Calculated properties

## VWIr₂ [Cmmm, orthorhombic]
SevenNet-0 (machine-learned potential) results
Hill-averaged shear modulus GH: 70.53 GPa
VRH-averaged elastic modulus E: 196.4 GPa
ν (Hill average): 0.393
longitudinal acoustic velocity (polycrystalline average): 4.778 km/s
shear sound speed (polycrystalline): 2.010 km/s
elastic-constant Debye temperature TD: 276.1 K

## RbKH₂Cl₄ [I422, tetragonal]
LDA results
Hill-averaged shear modulus GH: 10.06 GPa
VRH-averaged elastic modulus E: 26.04 GPa
maximum phonon frequency at Γ (simulation cell): 1180 cm⁻¹
ν (Hill average): 0.294
longitudinal acoustic velocity (polycrystalline average): 3.739 km/s
shear sound speed (polycrystalline): 2.019 km/s

## BeCdSe₂ [Pna2₁, orthorhombic]
MACE-MPA-0 (machine-learned potential) results
Hill-averaged shear modulus GH: 26.29 GPa
VRH-averaged elastic modulus E: 68.30 GPa
maximum phonon frequency at Γ (simulation cell): 484.5 cm⁻¹
ν (Hill average): 0.299
longitudinal acoustic velocity (polycrystalline average): 4.258 km/s
shear sound speed (polycrystalline): 2.281 km/s

## SrCdO₂ [P3₁21, trigonal]
MACE-MPA-0 (machine-learned potential) results
Hill-averaged shear modulus GH: 16.32 GPa
VRH-averaged elastic modulus E: 45.58 GPa
stiffness matrix element C11: 105.8 GPa
stiffness matrix element C12: 76.60 GPa
stiffness matrix element C13: 51.11 GPa
stiffness matrix element C33: 98.48 GPa

## Ag4HClBr2 [P2/m]
SevenNet-0 (machine-learned potential) results
Hill-averaged shear modulus GH: 8.03 GPa
VRH-averaged elastic modulus E: 22.72 GPa
ν (Hill average): 0.414
longitudinal acoustic velocity (polycrystalline average): 2.961 km/s
shear sound speed (polycrystalline): 1.132 km/s
elastic-constant Debye temperature TD: 139.0 K

## Sr₂CdBi₂ [Cmc2₁, orthorhombic]
PET-MAD-S 1.6 (machine-learned potential) results
Hill-averaged shear modulus GH: 18.11 GPa
VRH-averaged elastic modulus E: 44.49 GPa
ν (Hill average): 0.228
longitudinal acoustic velocity (polycrystalline average): 2.796 km/s
shear sound speed (polycrystalline): 1.659 km/s
elastic-constant Debye temperature TD: 166.3 K

## Sr₂AuP [R3m, rhombohedral]
PET-OMAD-S (machine-learned potential) results
Hill-averaged shear modulus GH: 16.13 GPa
VRH-averaged elastic modulus E: 42.10 GPa
stiffness matrix element C11: 55.03 GPa
stiffness matrix element C12: 27.77 GPa
stiffness matrix element C13: 24.31 GPa
stiffness matrix element C33: 61.10 GPa

## HgCd₂SSe₂ [P3m1, trigonal]
Stillinger-Weber (force field) results
Hill-averaged shear modulus GH: 29.08 GPa
VRH-averaged elastic modulus E: 74.24 GPa
stiffness matrix element C11: 97.26 GPa
stiffness matrix element C12: 35.67 GPa
stiffness matrix element C13: 32.95 GPa
stiffness matrix element C33: 100.8 GPa

## AgBiF₄ [I4₁/amd, tetragonal]
PET-MAD-S 1.6 (machine-learned potential) results
Hill-averaged shear modulus GH: 25.45 GPa
VRH-averaged elastic modulus E: 69.23 GPa
stiffness matrix element C11: 111.8 GPa
stiffness matrix element C12: 65.85 GPa
stiffness matrix element C13: 61.33 GPa
stiffness matrix element C33: 145.4 GPa

## gallium mononitride [Cmc2₁, orthorhombic]
GGA-PBEsol results
Hill-averaged shear modulus GH: 108.2 GPa
VRH-averaged elastic modulus E: 272.4 GPa
stiffness matrix element C11: 345.5 GPa
stiffness matrix element C12: 127.4 GPa
stiffness matrix element C13: 91.47 GPa
stiffness matrix element C33: 383.9 GPa
lab value: GaN (P63mc): shear modulus 123 GPa (isotropic average of measured elastic constants), Young's modulus 294 GPa

## ordered Cu₃In₀.₅Al₀.₅ [P6̄m2, hexagonal]
PET-OMAD-S (machine-learned potential) results
Hill-averaged shear modulus GH: 46.41 GPa
VRH-averaged elastic modulus E: 123.8 GPa
stiffness matrix element C11: 178.8 GPa
stiffness matrix element C12: 100.0 GPa
stiffness matrix element C13: 84.98 GPa
stiffness matrix element C33: 219.0 GPa

## RbLi₂Sb [R3̄m, rhombohedral]
MACE-MPA-0+D3(BJ) (machine-learned potential) results
Hill-averaged shear modulus GH: 15.41 GPa
VRH-averaged elastic modulus E: 37.72 GPa
stiffness matrix element C11: 73.24 GPa
stiffness matrix element C12: 17.15 GPa
stiffness matrix element C13: 5.77 GPa
stiffness matrix element C33: 27.70 GPa

## Pb₃SnSe₃Te [R3m, rhombohedral]
MACE-MPA-0 (machine-learned potential) results
Hill-averaged shear modulus GH: 20.94 GPa
VRH-averaged elastic modulus E: 53.94 GPa
stiffness matrix element C11: 69.91 GPa
stiffness matrix element C12: 25.13 GPa
stiffness matrix element C13: 33.73 GPa
stiffness matrix element C33: 57.33 GPa

## LuCdPO [R3̄m, rhombohedral]
MACE-MPA-0 (machine-learned potential) results
Hill-averaged shear modulus GH: 42.51 GPa
VRH-averaged elastic modulus E: 113.3 GPa
stiffness matrix element C11: 161.2 GPa
stiffness matrix element C12: 80.03 GPa
stiffness matrix element C13: 91.68 GPa
stiffness matrix element C33: 169.5 GPa

## BaSrSn2Se6 [Amm2]
MACE-MPA-0 (machine-learned potential) results
Hill-averaged shear modulus GH: 12.71 GPa
VRH-averaged elastic modulus E: 34.88 GPa
ν (Hill average): 0.372
longitudinal acoustic velocity (polycrystalline average): 3.333 km/s
shear sound speed (polycrystalline): 1.503 km/s
elastic-constant Debye temperature TD: 166.9 K

## Y₃Sc₃PtSi₂ [P6̄2m, hexagonal]
PET-MAD-S 1.6 (machine-learned potential) results
Hill-averaged shear modulus GH: 37.48 GPa
VRH-averaged elastic modulus E: 96.96 GPa
stiffness matrix element C11: 119.2 GPa
stiffness matrix element C12: 52.79 GPa
stiffness matrix element C13: 62.33 GPa
stiffness matrix element C33: 110.7 GPa

## Ca₂MgNSb [P4/mmm, tetragonal]
LDA results
Hill-averaged shear modulus GH: 61.35 GPa
VRH-averaged elastic modulus E: 144.4 GPa
stiffness matrix element C11: 160.0 GPa
stiffness matrix element C12: 17.47 GPa
stiffness matrix element C13: 41.73 GPa
stiffness matrix element C33: 148.9 GPa

## HfZrSi [P6₃/mmc, hexagonal]
PET-OMat-S (machine-learned potential) results
Hill-averaged shear modulus GH: 56.61 GPa
VRH-averaged elastic modulus E: 147.6 GPa
stiffness matrix element C11: 196.0 GPa
stiffness matrix element C12: 111.2 GPa
stiffness matrix element C13: 76.98 GPa
stiffness matrix element C33: 209.4 GPa

## Hg₃ZnS₂Te₂ [Amm2, orthorhombic]
GGA-PBEsol results
Hill-averaged shear modulus GH: 14.78 GPa
VRH-averaged elastic modulus E: 40.45 GPa
maximum phonon frequency at Γ (simulation cell): 248.2 cm⁻¹
ν (Hill average): 0.368
longitudinal acoustic velocity (polycrystalline average): 3.117 km/s
shear sound speed (polycrystalline): 1.422 km/s

## Hf₂Sn₂SeS [P4mm, tetragonal]
GGA-PBEsol results
Hill-averaged shear modulus GH: 40.28 GPa
VRH-averaged elastic modulus E: 107.9 GPa
stiffness matrix element C11: 177.8 GPa
stiffness matrix element C12: 89.30 GPa
stiffness matrix element C13: 56.67 GPa
stiffness matrix element C33: 245.5 GPa

## Li2BaSbP [I4mm]
GGA-PBEsol results
Hill-averaged shear modulus GH: 32.89 GPa
VRH-averaged elastic modulus E: 77.23 GPa
stiffness matrix element C11: 91.43 GPa
stiffness matrix element C12: 17.54 GPa
stiffness matrix element C13: 20.30 GPa
stiffness matrix element C33: 61.38 GPa

## BaLaCd₂Zn₂ [P3̄m1, trigonal]
PET-OMAD-S (machine-learned potential) results
Hill-averaged shear modulus GH: 17.67 GPa
VRH-averaged elastic modulus E: 45.92 GPa
stiffness matrix element C11: 82.51 GPa
stiffness matrix element C12: 32.33 GPa
stiffness matrix element C13: 19.63 GPa
stiffness matrix element C33: 49.97 GPa

## Ta6AgPd3 [Amm2]
PET-OMAD-S (machine-learned potential) results
Hill-averaged shear modulus GH: 54.97 GPa
VRH-averaged elastic modulus E: 150.5 GPa
ν (Hill average): 0.369
longitudinal acoustic velocity (polycrystalline average): 4.184 km/s
shear sound speed (polycrystalline): 1.905 km/s
elastic-constant Debye temperature TD: 250.7 K

## GaAl₃P₃Sb [Cm, monoclinic]
GFN1-xTB (tight binding) results
Hill-averaged shear modulus GH: 31.77 GPa
VRH-averaged elastic modulus E: 82.94 GPa
ν (Hill average): 0.305
hardness (Vickers, empirical estimate): 4.797 GPa
longitudinal acoustic velocity (polycrystalline average): 5.790 km/s
shear sound speed (polycrystalline): 3.065 km/s

## Pt2Rh3Al5 [P4/mmm]
MACE-MPA-0 (machine-learned potential) results
remark: doubtful: the cell is unstable against strain in DFT
Hill-averaged shear modulus GH: 43.02 GPa
VRH-averaged elastic modulus E: 120.0 GPa
stiffness matrix element C11: 200.2 GPa
stiffness matrix element C12: 180.7 GPa
stiffness matrix element C13: 179.0 GPa
stiffness matrix element C33: 228.5 GPa

## ScGe2NbO6 [Amm2]
PET-OMAD-S (machine-learned potential) results
Hill-averaged shear modulus GH: 32.02 GPa
VRH-averaged elastic modulus E: 85.91 GPa
ν (Hill average): 0.341
longitudinal acoustic velocity (polycrystalline average): 5.313 km/s
shear sound speed (polycrystalline): 2.608 km/s
elastic-constant Debye temperature TD: 367.4 K

## Al5PAs3Sb [Imm2]
PET-OMAD-S (machine-learned potential) results
Hill-averaged shear modulus GH: 34.43 GPa
VRH-averaged elastic modulus E: 88.06 GPa
ν (Hill average): 0.279
hardness (Vickers, empirical estimate): 5.199 GPa
longitudinal acoustic velocity (polycrystalline average): 5.568 km/s
shear sound speed (polycrystalline): 3.083 km/s

## K2HSCl [P21/m]
GGA-PBEsol results
Hill-averaged shear modulus GH: 6.47 GPa
VRH-averaged elastic modulus E: 17.13 GPa
ν (Hill average): 0.324
longitudinal acoustic velocity (polycrystalline average): 3.624 km/s
shear sound speed (polycrystalline): 1.848 km/s

## RuNiGe₂ [P4/mmm, tetragonal]
MACE-MPA-0 (machine-learned potential) results
Hill-averaged shear modulus GH: 23.32 GPa
VRH-averaged elastic modulus E: 66.98 GPa
stiffness matrix element C11: 243.0 GPa
stiffness matrix element C12: 136.2 GPa
stiffness matrix element C13: 144.7 GPa
stiffness matrix element C33: 240.2 GPa

## GaAl4As2Sb3 [I-4m2]
PET-OMAD-S (machine-learned potential) results
Hill-averaged shear modulus GH: 29.46 GPa
VRH-averaged elastic modulus E: 74.89 GPa
stiffness matrix element C11: 98.15 GPa
stiffness matrix element C12: 22.78 GPa
stiffness matrix element C13: 42.07 GPa
stiffness matrix element C33: 80.41 GPa

## Ni₂SnO₄ [Fd3̄m, cubic]
SevenNet-l3i5 (machine-learned potential) results
remark: not the ground state
Hill-averaged shear modulus GH: 43.46 GPa
VRH-averaged elastic modulus E: 118.4 GPa
stiffness matrix element C11: 180.3 GPa
stiffness matrix element C12: 124.6 GPa
stiffness matrix element C44: 58.57 GPa
ν (Hill average): 0.362

## RbCs₂TeH [P4/mmm, tetragonal]
GGA-PBEsol results
Hill-averaged shear modulus GH: 9.61 GPa
VRH-averaged elastic modulus E: 23.26 GPa
stiffness matrix element C11: 31.88 GPa
stiffness matrix element C12: 1.40 GPa
stiffness matrix element C13: 6.19 GPa